Task: estimate the r2SCAN result for TaVC (space group P3m1).
Answer: shear modulus of elasticity 126 GPa and tensile modulus 323 GPa

Q: What does r2SCAN, against HSE06's band edges give for substitutional Ge on the P site (Ge_P) in Cd2SnSiP4 (space group I-4)?
A: The donor ionisation energy (EC − ED) is 1.74 eV, the energy of the defect's acceptor level (E_VBM = 0) is 0.81 eV and the energy separation between the deepest defect level and the nearest band edge is 0.81 eV.

Q: What does PET-MAD, on structures that it relaxed and DFT didn't give for the (111) surface of L12 Cu3Au (space group Pm-3m) (remark: on (111), O next to Cu, H to Au and Cu)?
A: The dissociative adsorption barrier of gas-phase H2O (MLIP, on MLIP-relaxed structures) is 0.69 eV, the energy barrier for H2O(ads) dissociation from a machine learning force field (MLFF), with structures optimised by the same model is 1.06 eV and the energy of the H2O dissociation transition state, optimised and evaluated with a machine-learned interatomic potential is 0.69 eV.

Q: What does HSE06 give for MgZn3O4 (space group Pm-3m)?
A: The calculated Eg^dir is 4.29 eV.
In the lab, MgZn3O4 (alloy, P63mc) shows a band gap of 3.83 eV (film, optical absorption).

Q: What does r2SCAN+rVV10 give for Ga2V3O8 (space group Cmce)?
A: The crystal density is 5.08 g/cm^3, the energy above the convex hull of competing phases is 42 meV/atom and the cohesive energy (E_coh) is 5.82 eV per atom.

Q: What does r2SCAN+rVV10 give for the (100) surface of Al2TeS2 (space group I41md)?
A: The E_surf is 0.72 J/m^2.

Task: estimate the r2SCAN result for the (31-2) surface of K2NaBP2 (space group C2/m).
Answer: E_surf 0.35 J/m^2

Q: What does band alignment (HSE06, as a correction to r2SCAN) give for BiInO3 (110) (space group Pna21) (remark: about 0.7 eV less on a face of like energy; a learned potential puts a cut that couldn't be used 0.13 J/m² lower)?
A: The ΔEc relative to GaAs (HSE06) is 1.99 eV.

Q: What does r2SCANh give for Mg40Zn7SnN32 (space group Imm2)?
A: The calculated bandgap energy is 0.84 eV.

Q: What does r2SCAN give for LiRuP (space group P4/nmm)?
A: The formation enthalpy is -0.78 eV per atom.

Task: estimate the a hybrid's calculation of manganese's light (HSE06 ΔSCF on r2SCAN+U's structure, scaled to measurement) result for MgZn4Se5 (space group P3m1).
Answer: Mn²⁺ emission energy 2.114 eV

Q: What does DD-r2SCANH with spin-orbit coupling give for BaPdTeO6 (space group P312)?
A: The calculated bandgap energy is 4.04 eV.

Task: estimate the r2SCAN+rVV10, Reuss's bound at 300 K result for La2AlSb4 (space group P-4m2).
Answer: BR (300 K, r2SCAN) 55.8 GPa

Task: estimate the r2SCAN result for a neutral O monovacancy (V_O) in Ni4Ta2O9 (space group P-3c1) (O-rich growth conditions).
Answer: E_form 5.10 eV

Task: estimate the TASK result for RbGeIO6 (space group P312).
Answer: calculated min. direct gap minus Eg (TASK mGGA) 0.11 eV

Q: What does r2SCAN give for LiLuCl4 (100) (space group P2/c)?
A: The E_surf is 0.10 J/m^2.

Task: estimate the r2SCAN result for Ca2Pd3 (103) (space group Immm).
Answer: E_surf 1.03 J/m^2

Q: What does r2SCANh give for Mg18Hg17InS36 (space group C2)?
A: The calculated bandgap energy is 0.00 eV.

Task: estimate the r2SCAN result for ScZr2N3 (103) (space group Immm) (remark: on (103), C next to Zr, H to N).
Answer: dissociative chemisorption energy of CH4 with fragments on neighbouring sites at the r²SCAN level 0.85 eV

Task: estimate the HSE06 result for Ga3AlO6 (space group P-1).
Answer: calculated Eg^dir 4.66 eV, calculated band-gap energy (incl. SOC) 4.63 eV, crystal density 5.42 g/cm^3 and energy above the convex hull of competing phases 2 meV/atom
In the lab, Al0.5Ga1.5O3 (alloy, monoclinic beta, C2/m) shows a band gap of 5.15 eV (film, XPS energy loss onset).

Task: estimate the r2SCAN result for V3Si (110) (space group P42/n).
Answer: workfunction 4.10 eV
In experiments on V3Si (A15 (beta-tungsten structure), Pm-3n), the work function is 4.4 eV ((001) face, previous measurement quoted).

Task: estimate the r2SCAN0 result for Sr23Ca8HoO32 (space group P4/mmm).
Answer: formation enthalpy -2.98 eV per atom

Q: What does r2SCAN+rVV10 give for 1T-VS2 (space group P-3m1) (remark: the magnetic order is undecided)?
A: The magnetic moment is 0.33 μ_B/atom.

Task: estimate the r2SCAN+rVV10 result for Mg2HgF6 (space group P-31m).
Answer: crystal density 5.37 g/cm^3, energy above the convex hull of competing phases 43 meV/atom and cohesive energy (E_coh) 4.16 eV per atom